When unstrained FeCo2Ge (Fm-3m) is measured, the saturation moment per atom is 1.42 μB (polycrystal, saturation magnetisation at 5 K). Calculations on Heusler FeCo2Ge (uniaxial [110] strain of -1.2%) with r2SCAN+SOC yield a magnetic moment of 1.50 Bohr magnetons per atom.